Simulation summary

HInO2 in Pmn21, (100) surface, 11.7 Å film; DFT (r2SCAN); ionization potential 6.5 eV
(100) Al4Ti surface in C2/m, monoclinic, 7.2 Å thick film; DFT-LDA; density of states N(E) averaged over approximately E_F ± 0.2 eV 0.756 states/eV per atom
GeS in R3m, rhombohedral, ultrathin sheet, 1 ML; DFT-LDA (remark: doubtful); conduction band minimum below the vacuum level 4.3 eV; vs measured: GeS (Pnma): electron affinity 4.11 eV (photoemission ionisation energy minus band gap)
(010) Be3SSe2TeZn surface in Cm, monoclinic, 11.4 Å thick film; DFT (PBEsol); conduction band minimum below the vacuum level 4.2 eV
(11-20) C2VWZr surface in R3m, rhombohedral, 4.6 Å thick film; DFT (PBEsol); density of states N(E) averaged over approximately E_F ± 0.2 eV 0.546 states/eV per atom
AlBN2, ultrathin sheet; DFT (r2SCAN); ionization potential 5.5 eV
AlZr3 in Pm-3m, cubic; PET-MAD-S 1.6 (machine-learned potential); heat of formation -0.3 eV per atom
GeN8Si2Sn3 in Imm2, orthorhombic, neutral N-site vacancy (V_N) (next to 1 Ge, 1 Si and 2 Sn), 28-site supercell, all Δμ = 0 relative to the elemental phases; PET-OMat-S (machine-learned potential); E_form 1.2 eV
(010) SSn surface in Pnma, orthorhombic, 6.0 Å thick film; DFT (r2SCAN) (remark: doubtful: it includes the strain energy of another functional's geometry); surface energy 0.4 J m⁻²
Na3OS2 in P3, trigonal; DFT (PBEsol); electron band mass 0.31 m0
In3PAsSb in P3m1; MACE-MPA-0 (machine-learned potential); single-crystal elastic constant C44 16.31 GPa; Hill-averaged Poisson ratio 0.329; empirically estimated Vickers hardness 2.913 GPa
GeMgNP in P3m1, trigonal; DFT (PBEsol); lattice parameter a 3.557 Å; c lattice constant 6.105 Å; ρ 3.523 g/cm3; mean NN distance 2.018 Å; mean nearest-neighbor distance d_NN(Ge) 1.812 Å
ordered NiGe0.5Si0.5, (100)-oriented film, thickness ~9 Å, Pt replacing the outermost Ge atoms; RPBE; electron work function 4.9 eV
ordered NiP0.5As0.5 in P-6m2, hexagonal; DFT-LDA (remark: doubtful: it includes the strain energy of another functional's geometry); heat of formation -0.4 eV per atom
Mo2O9W in Cmmm, orthorhombic; PET-MAD-S 1.6 (machine-learned potential); volume per atom 15 Å3/atom
wurtzite CdSe in P63mc, (10-10) surface, 7.6 Å film; HSE06@PBE; calculated electronic band gap 2.1 eV; vs measured: bulk CdSe (P63mc): band gap 1.7 eV (300 K)
matlockite-type SrFBr in P4/nmm, (100) surface, 6.3 Å film; HSE06@PBE; calculated electronic band gap 4.9 eV
defect chalcopyrite CdGa2Se4 in I-4, tetragonal, neutral Ga antisite on the Cd site (Ga_Cd), 35-atom supercell at +3% (001) epitaxial strain; DFT (r2SCAN); calculated largest spacing between adjacent energy levels near the Fermi level 1.631 eV; calculated ε(lowest unoccupied) − ε(highest occupied) 0.000 eV; vs measured: undoped CdGa2Se4 (I-4): band gap 2.43 eV
GaRhTh in P-62m, hexagonal; PET-MAD-S 1.6 (machine-learned potential); heat of formation -1.0 eV per atom
HfN2W in P-6m2, hexagonal, neutral N-site vacancy (V_N), 36-site supercell, all Δμ = 0 relative to the elemental phases; DFT (PBE); E_form 1.0 eV
(11-20) AlO3Y surface in R-3c, rhombohedral, 5.3 Å thick film; DFT (PBEsol); ionization potential 6.4 eV
SSb2SeTe in P-1, triclinic, Br-for-S substitution (Br_S), on 1 of 6 sublattice sites; DFT (PBEsol); substitutional energy -0.1 eV
Cu2HfSi4Zr in P4mm, tetragonal, neutral Si antisite on the Cu site (Si_Cu), 32-site supercell, all Δμ = 0 relative to the elemental phases; DFT (PBE); E_form 0.1 eV
BiGeTe2 in P2/m, monoclinic; DFT (PBEsol); separation of the closest pair of atoms 3.091 Å